r2SCAN predicts that cubic In2AcCa (Fm-3m) has a computed band gap of 0.00 eV. B3LYP predicts that KCd11(CN2)12 (C2/m) has a computed band gap of 0.00 eV. r2SCAN predicts that Sr4BiNbV6O22 (P1) has a computed band gap of 0.24 eV. r²SCAN+rVV10 gives trigonal Ga2Sc6O (P-3m1) a computed band gap of 0.00 eV. HSE06 predicts that CsNdZnTe3 (Cmcm) (remark: 4f levels left out) has a computed band gap of 2.00 eV. r2SCAN predicts that trigonal AlCu4Dy (P3m1) (remark: 4f levels left out) has a computed band gap of 0.00 eV. HSE06 predicts that CuHg2InSe4 (I-42m) has a computed band gap of 0.29 eV. G0W0 with spin-orbit coupling predicts that rhombohedral GaSiTe (R-3m) has a computed band gap of 1.38 eV. HSE06 predicts that tetragonal ordered Ag2Mg0.875Cd0.125O4 (I-4) has a computed band gap of 2.42 eV. HSE06 gives cubic MoCu6O8 (Pm-3) a computed band gap of 2.51 eV. PBEsol gives WC-type NbN a computed band gap of 0.00 eV. In experiments on NbN (Fm-3m), the band gap is 0 eV (a metal, no gap). HSE06 gives orthorhombic TeSeO4 (Ima2) a computed band gap of 4.30 eV.